{"compound": "strontium zinc oxide (SrZnO2)", "space_group": "Pnma", "method": "HSE06 hybrid DFT", "calculated energy band gap [eV]": 3.85, "expt.": "SrZnO2 (Pnma): band gap = 3.95 eV (nanostructure, optical absorption edge)"}
{"compound": "ZrTi3Ge2", "space_group": "I4mm", "system": "(100) face, 5.6 Å film", "method": "HSE06 hybrid DFT", "electron work function [eV]": 3.72}
{"compound": "SrCaSi", "space_group": "F-43m", "system": "(110) surface, 5.2 Å film", "method": "MS-PBEl", "IP [eV]": 2.72}
{"compound": "Ti5Se4", "space_group": "I4/m", "system": "Pb substitutional on Ti (7-fold site), 1 in 15", "method": "MS1", "remark": "doubtful: it includes the strain energy of another functional's geometry", "substitution energy E_sub [eV]": 3.37}
{"compound": "B2 HfRu", "space_group": "Pm-3m", "method": "SevenNet-l3i5 (machine-learned potential)", "volume [Å3/atom]": 17.1, "expt.": "volume = 16.90 Å³/atom (diffraction)"}
{"compound": "TaNbC2", "space_group": "I41/amd", "system": "(101) face, 8.0 Å film", "method": "HSE06 hybrid DFT", "electron work function [eV]": 3.53}
{"compound": "zinc selenide (ZnSe)", "space_group": "P42/mnm", "system": "P substitutional on Se, 1 in 16", "method": "r2SCAN meta-GGA", "lattice constant a [angstrom]": 6.854, "unit-cell parameter c [angstrom]": 4.034, "⟨d_NN⟩ (dopant site, 4-fold coordination) [angstrom]": 2.314, "relative change in mean atomic volume [%]": -0.908}
{"compound": "Zr6IrCu5", "space_group": "Cmmm", "method": "DFT (PBEsol)", "volume [Å3/atom]": 16.9}